{"compound": "Mg4ZnCdS6", "space_group": "C2/m", "system": "at 5 GPa", "method": "hybrid DFT (HSE06)", "calculated VBM–CBM gap [eV]": 2.72}
{"compound": "Sn2Cd2As3Sb", "space_group": "C2", "method": "TASK", "remark": "doubtful: the gap is so narrow that the bands may be inverted", "directional harmonic mean hole mass ⟨1/mh*⟩⁻¹ [m_0]": 0.046}
{"compound": "niobium monosulfide", "space_group": "Cm", "method": "PET-OMat-S (machine-learned potential)", "average volume per atom [Å^3/atom]": 16.9, "experiment": "NbS (P-6m2): volume 15.55 Å³/atom (diffraction)"}
{"compound": "NbVW2", "space_group": "Cmmm", "method": "r²SCAN+rVV10", "near-Fermi-level density of states (DOS, window half-width ≈ 0.2 eV) [states/eV per atom]": 0.712, "Fermi-surface average of vF [10⁵ m/s]": 5.373}
{"compound": "CV2", "space_group": "P-3m1", "system": "-2.4% uniaxial strain along [11-20]", "method": "HISS", "min. optical phonon freq. at Γ (imag. as negative) [cm-1]": 226.3}
{"compound": "FeRu3Al4", "space_group": "P4/mmm", "method": "DFT-PBEsol", "remark": "without LO-TO splitting", "highest optical phonon frequency at Γ [cm-1]": 333}
{"compound": "Zn4Se3Te", "space_group": "Pmm2", "method": "hybrid DFT (HSE06)", "calculated VBM–CBM gap [eV]": 2.20}
{"compound": "InWTi2", "space_group": "P4/mmm", "method": "hybrid DFT (HSE06)", "average volume per atom [Å^3/atom]": 17.3}
{"compound": "SnGe3C2", "space_group": "P3m1", "system": "-0.8% biaxial strain in the (0001) plane", "method": "DFT-PBEsol", "remark": "without LO-TO splitting", "highest optical phonon frequency at Γ [cm-1]": 639}
{"compound": "alpha-tantalum metal", "system": "-1.2% uniaxial strain along [111]", "method": "DFT-PBEsol", "average volume per atom [Å^3/atom]": 17.6, "experiment": "unstrained Ta (Im-3m): volume 18.01 Å³/atom (diffraction)"}
{"compound": "Ca2AsI", "space_group": "R3m", "method": "MS2", "remark": "doubtful: it includes the strain energy of another functional's geometry", "formation enthalpy [eV/atom]": -1.48}
{"compound": "AgGeSiP3", "space_group": "Cm", "method": "hybrid DFT (HSE06)", "average volume per atom [Å^3/atom]": 20.1}
{"compound": "fluorite calcium fluoride", "system": "-0.75% uniaxial strain along [111]", "method": "DFT (r2SCAN)", "min. optical phonon freq. at Γ (imag. as negative) [cm-1]": 271.4, "lattice thermal conductivity at 300 K, averaged over x, y and z [W/(m·K)]": 12.56, "in-plane (⊥ c) lattice thermal conductivity at 300 K [W/(m·K)]": 12.30, "lattice thermal conductivity κL along c at 300 K [W/(m·K)]": 13.08, "orientation-averaged phonon thermal conductivity at 300 K for isotopically pure material [W/(m·K)]": 12.64, "experiment": "unstrained CaF2 (Fm-3m): thermal conductivity 9.2 W/(m K) (295 K); unstrained CaF2 (cubic, Fm-3m): thermal conductivity 9.71 W/(m K) (single crystal, 309 K); unstrained CaF2 (fluorite, Fm-3m): thermal conductivity 9.71 W/(m K)"}
{"compound": "CuTaTi", "space_group": "P4/nmm", "system": "on the lattice of TiWCu", "method": "DFT (r2SCAN)", "ρ(300 K) [uOhm cm]": 22.3}
{"compound": "hexagonal FeInO3", "system": "at 3 GPa", "method": "DFT (r2SCAN)", "remark": "not the ground state", "average volume per atom [Å^3/atom]": 11.7, "experiment": "FeInO3 (P63/mmc) at ambient pressure: volume 11.67 Å³/atom (296 K, diffraction)"}
{"compound": "Ga7NP6", "space_group": "R3m", "method": "DFT (r2SCAN)", "average volume per atom [Å^3/atom]": 19.0}
{"compound": "WRb2O2F4", "space_group": "C2/m", "method": "DFT-PBEsol", "average volume per atom [Å^3/atom]": 16.7}
{"compound": "BaAu3Si", "space_group": "I4mm", "method": "DFT-PBEsol", "near-Fermi-level density of states (DOS, window half-width ≈ 0.2 eV) [states/eV per atom]": 0.400, "unscreened plasma energy averaged over polarisation directions [eV]": 4.077, "ħω_p,ab [eV]": 4.030, "Drude plasma energy ħω_p along the c axis [eV]": 4.170, "direction-averaged resistivity scaling figure of merit (ρ0λ) [10⁻¹⁶ Ω m²]": 18.20, "ρλ perpendicular to the c-axis [10⁻¹⁶ Ω m²]": 18.02}
{"compound": "Cu4RuTi", "space_group": "F-43m", "system": "on the lattice of TiAgCu4", "method": "r²SCAN+rVV10", "calculated VBM–CBM gap [eV]": 0.00}
{"compound": "AlRuZr", "space_group": "Cmcm", "method": "vdW-DF2", "remark": "doubtful: it includes the strain energy of another functional's geometry", "formation enthalpy [eV/atom]": -0.62}
{"compound": "Zn2Cd2MgS5", "space_group": "Imm2", "method": "DFT (r2SCAN)", "directional harmonic mean hole mass ⟨1/mh*⟩⁻¹ [m_0]": 0.543}
{"compound": "Hg2Cd3MgSe6", "space_group": "P3m1", "method": "N12", "formation enthalpy [eV/atom]": -0.49}
{"compound": "SrRhSn", "space_group": "P4/nmm", "system": "+2% uniaxial strain along [110]", "method": "MACE-MPA-0 (machine-learned potential)", "min. optical phonon freq. at Γ (imag. as negative) [cm-1]": 64.61}
{"compound": "AgTlSnF6", "space_group": "P312", "method": "SevenNet-l3i5 (machine-learned potential)", "compression modulus [GPa]": 22}
{"compound": "Pb2Co", "space_group": "I4/mcm", "method": "DFT (r2SCAN)", "elastic stiffness constant C33 [GPa]": 142.7, "elastic stiffness constant C44 [GPa]": 19.09, "ν_VRH": 0.332, "polycrystalline P-wave velocity [km s⁻¹]": 3.157, "polycrystalline shear wave velocity [km s⁻¹]": 1.584, "ΘD (elastic) [K]": 192.8}
{"compound": "calcium orthostannate", "space_group": "Pbam", "system": "+3% biaxial strain in the (001) plane", "method": "hybrid DFT (HSE06)", "min. optical phonon freq. at Γ (imag. as negative) [cm-1]": 101.1}
{"compound": "TiZrTa2Si2", "space_group": "I4mm", "method": "N12", "average volume per atom [Å^3/atom]": 17.0}
{"compound": "MgSrBaTeO6", "space_group": "Cm", "method": "DFT (r2SCAN)", "remark": "doubtful", "min. optical phonon freq. at Γ (imag. as negative) [cm-1]": 47.18, "⟨ε∞⟩": 3.600, "mean long-wavelength refractive index": 1.897}
{"compound": "Li7RbO4", "space_group": "P-43m", "method": "DFT-PBEsol", "electron band mass [m_0]": 0.56}
{"compound": "PdIn", "space_group": "Pm-3m", "system": "-2% biaxial strain in the (111) plane", "method": "WC", "average volume per atom [Å^3/atom]": 16.9}
{"compound": "P2Se", "space_group": "P21/m", "method": "r²SCAN+D3(BJ)", "lattice constant a [Å]": 5.267, "cell length b [Å]": 3.380, "c-axis length [Å]": 7.439, "ρ_calc [g cm⁻³]": 3.708, "mean NN distance [Å]": 2.271, "average distance d_avg from Se to the 2 nearest atoms [Å]": 2.314}
{"compound": "AlB3N4", "space_group": "P-43m", "system": "at 16 GPa", "method": "hybrid DFT (HSE06)", "calculated Eg (direct) [eV]": 5.073}